Within GGA-PBEsol, LuAuSn (P6<sub>3</sub>mc, No. 186) (at 3 GPa) is found to have a cell parameter a of 4.564 Å, a unit-cell edge length c of 7.113 Å, a theoretical density of 12.70 g cm⁻³, an average nearest-neighbor distance of 2.790 Å, a distance from tin to the closest atom in its first coordination shell of 2.732 Å and a distance from tin to the furthest atom in its first coordination sphere of 3.277 Å. Pb<sub>2</sub>SnSeTe<sub>2</sub> (Imm2, No. 44) (-1.6% (010) biaxial strain) was studied in r²SCAN, where its cell parameter a equals 4.419 Å, its lattice constant b equals 6.384 Å, its unit-cell edge length c equals 13.39 Å, its theoretical density equals 7.625 g cm⁻³, its average nearest-neighbor distance equals 3.097 Å and its distance from tin to the closest atom in its first coordination shell equals 3.008 Å. As measured, Ag2O3 (Fdd2) has a = 10.49, b = 12.869, c = 3.664 Å (diffraction, on the paper's own axes). As measured, unstrained Ag2O3 (Fdd2) has a density of 7.084 g/cm³. Within GGA-PBE, Ag<sub>2</sub>O<sub>3</sub> (Fdd2, No. 43) (uniaxial strain ε = +1.6% along [001]) is found to have a cell parameter a of 10.55 Å, a lattice constant b of 12.89 Å, a unit-cell edge length c of 3.912 Å, a theoretical density of 6.587 g cm⁻³, an average nearest-neighbor distance of 2.002 Å and a distance from silver to the closest atom in its first coordination shell of 1.980 Å. AlB<sub>5</sub>N<sub>6</sub> (P3m1, No. 156) (uniaxial strain ε = -1% along [1-100]) was studied in GGA-PBE, where its cell parameter a equals 2.635 Å, its unit-cell edge length c equals 13.22 Å, its theoretical density equals 3.428 g cm⁻³, its average nearest-neighbor distance equals 1.581 Å, its distance from aluminum to the closest atom in its first coordination shell equals 1.738 Å and its distance from aluminum to the furthest atom in its first coordination sphere equals 1.910 Å.